Computed values

At the DFT-LDA level, InScN₂ in P3m1 (at the lattice parameters of InAlN₂) shows a calculated energy band gap of 1.9 eV.
According to GW (G₀W₀@PBE), cubic BAs (external pressure of 9 GPa) has a calculated energy band gap of 1.7 eV. When BAs (zincblende, F-43m) at ambient pressure is measured, the band gap is 1.82 eV.
According to PW91, RhPtAgAl3 in P4mm (on the lattice of RhPtNiAl3) has a calculated energy band gap of 0.0 eV.
At the GLLB-SC level, hydrophilite (CaCl₂) shows a calculated energy band gap of 9.7 eV. Experiment gives CaCl2 (Pnnm) a band gap of 10.5 eV (single crystal, XPS and quantum yield).
At the GW (G₀W₀@PBEsol) level, GaAl2P2As in P3m1 (+3% biaxial strain in the (0001) plane, other dimensions held) shows a calculated energy band gap of 1.9 eV.
According to mBJ, tetragonal ZrO₂ (+3% uniaxial deformation along [110]) has a calculated energy band gap of 4.8 eV. As measured, unstrained ZrO2 (tetragonal, P42/nmc) has a band gap of 5.8 eV.
According to GW (G₀W₀@PBE), rock-salt SrS (external pressure of 1 GPa) has a calculated energy band gap of 4.0 eV. Experiment gives SrS (rock salt, Fm-3m) at ambient pressure a band gap of 4.3 eV (indirect).
At the HSE06@PBE level, LiYS₂ in R-3m (at the lattice parameters of LiYSe₂) shows a calculated energy band gap of 3.3 eV.
According to rSCAN, Sc₄CuAu₃ in Im-3m has a calculated energy band gap of 0.0 eV.
According to r2SCAN meta-GGA, MoSiC2 in R3m has a calculated energy band gap of 0.0 eV.
According to DFT (PBEsol), rock-salt SrSe (+0.75% uniaxial deformation along [001]) has a calculated energy band gap of 2.0 eV. Experimentally, unstrained SrSe (NaCl type, Fm-3m) has a band gap of 3.81 eV (single crystal, 2 K, indirect, X conduction band to Gamma valence band).
According to GW (G₀W₀@PBE), NaCl has a calculated energy band gap of 8.1 eV. In the lab, it shows a band gap of 8.5 eV.